Computed values

Calculations on HgBi2TiO6 in P4mm (at 2 GPa) with DFT-LDA yield a cell volume per atom of 14.1 A^3/atom.
With PBE+D3, we obtain for β-InSe in P63/mmc a cell volume per atom of 30.3 A^3/atom.
Calculations on ordered AgIn0.5Al0.5Se2 in Aem2, no. 39 with GGA-PBEsol yield a cell volume per atom of 25.8 A^3/atom.
Calculations on Ti2ZrPb3O9 in P4mm, no. 99 with GGA-PBEsol yield a cell volume per atom of 13.1 A^3/atom.
Calculations on yellow indium triiodide (-1.5% biaxial strain in the (001) plane) with r2SCAN+D3(BJ) yield a cell volume per atom of 43.4 A^3/atom.
Calculations on Al3NiPtIr in P4mm, no. 99 with GGA-PBEsol yield a cell volume per atom of 13.2 A^3/atom.
With GGA-PBEsol, we obtain for Ga2AlP3 in Imm2 a cell volume per atom of 20.2 A^3/atom.
Calculations on Au2NiO4 in I41/a, no. 88 (+0.5% biaxial strain in the (001) plane) with MACE-MPA-0 (machine-learned potential) (remark: doubtful: it relaxed to a cell whose proportions differ from the given one's by over 8%) yield a cell volume per atom of 12.3 A^3/atom.
Calculations on Pb3Eu in P4/mmm, no. 123 with MACE-MPA-0 (machine-learned potential) yield a cell volume per atom of 30.6 A^3/atom. In experiments on Pb3Eu (Pm-3m), the volume is 29.74 Å³/atom (diffraction).
Calculations on ordered CdSe0.2Te0.8 in R3m, no. 160 with PET-OMAD-S (machine-learned potential) yield a cell volume per atom of 33.0 A^3/atom.
With SevenNet-l3i5 (machine-learned potential), we obtain for VTiHfN3 in P3m1, no. 156 a cell volume per atom of 9.9 A^3/atom.
With r2SCAN+rVV10, we obtain for ordered PbTe0.5Se0.5 in P4/mmm, no. 123 a cell volume per atom of 31.7 A^3/atom.
Calculations on hexagonal-diamond germanium (+3% uniaxial strain along [11-20]) with Tersoff (force field) yield a cell volume per atom of 23.1 A^3/atom. In the lab, unstrained Ge (Fd-3m) shows a volume of 22.64 Å³/atom (298 K, diffraction).
Calculations on RuAlN2 in R-3m, no. 166 with GGA-PBEsol yield a cell volume per atom of 8.9 A^3/atom.
With r²SCAN, we obtain for yttrium(III) oxide (Y2O3) in Pbcn, no. 60 a cell volume per atom of 14.1 A^3/atom. As measured, Y2O3 (Ia-3) has a volume of 15.07 Å³/atom (298 K, diffraction).
With GFN1-xTB (tight binding), we obtain for ordered Ge0.2Si0.8 in C2/m, no. 12 (+3% uniaxial strain along [010]) a cell volume per atom of 22.7 A^3/atom.